First-principles data

BaSrBiCl [P4/mmm, no. 123] by PBEsol => density 5.321 g/cm³, mean distance to the nearest neighbour 3.299 Å, lattice constant a 4.665 Å, lattice constant c 6.731 Å, mean distance from the Bi site to its 6 nearest neighbours 3.321 Å
Ca2SbTaO6 [I4/m, no. 87] by PBE => electron effective mass 0.57 m_e
TaVC2 [P-6m2, no. 187] by MACE-MPA-0 (machine-learned potential) => shear modulus (Hill average) 60.16 GPa, Young's modulus (Hill average) 164.6 GPa, Poisson's ratio (Hill average) 0.368
Ba2AgSb [Fm-3m, no. 225], ε_biax = +1% in the (110) plane, all other strains zero by PBE => mean distance to the nearest neighbour 3.627 Å, shortest distance from Sb to its first shell of neighbours 3.629 Å, longest distance from Sb to its first shell of neighbours 3.650 Å
hexagonal erbium disilicide, +2% uniaxial strain parallel to [0001] by PBEsol => volume 17.9 Å³/atom
gallium selenide, two-dimensional crystal, ΔL/L0 = +3% along the in-plane direction orthogonal to a shortest lattice vector, other dimensions clamped by PBE => ionization potential 5.74 eV
zinc-blende boron arsenide by B3LYP => theoretical band gap 2.58 eV [measured: band gap = 1.83 eV (zincblende, single crystal, UV-Vis transmission)]
D03 Fe3Ge by PW91 => magnetic moment 1.29 μB/atom [measured: saturation moment per atom = 1.323 μB (saturation magnetisation)]
MnZnO2 [I4_1/amd, no. 141] by AM05 => density of states within about 0.2 eV of the Fermi level 0.084 states/eV per atom, spin polarisation near the Fermi level 58.65 %, largest spin moment on one atom 4.432 μB
In4GaAlP6 [Pm] by PBE => theoretical smallest direct gap 0.807 eV
MoPt2Si3 [Pmc21], -1% uniaxial strain along [001] by PBEsol => volume 14.4 Å³/atom [measured: unstrained MoPt2Si3 (Pmc21): volume = 14.57 Å³/atom (293 K, diffraction)]
Sn2PO4Cl [Ama2, no. 40], -0.8% (001) biaxial strain by PET-OMAD-S (machine-learned potential) => energy relative to the unstrained cell 0.609 meV/atom, mean in-plane stress, positive in tension -0.707 GPa
HfRuPdSi2 [I-4m2, no. 119] by PET-OMat-S (machine-learned potential) => lowest optical phonon at the zone centre (negative if imaginary) 78.61 cm⁻¹
FeNiB2 [Pmn21], +1.5% uniaxial strain along [100] by WC (remark: doubtful) => density of states within about 0.2 eV of the Fermi level 0.277 states/eV per atom
LiBGeO4 [I-4, no. 82] by PBEsol (remark: without LO-TO splitting) => highest zone-center phonon 922 cm-1
B12PbGe [P4/mmm] by HSE06 => theoretical smallest direct gap 0.969 eV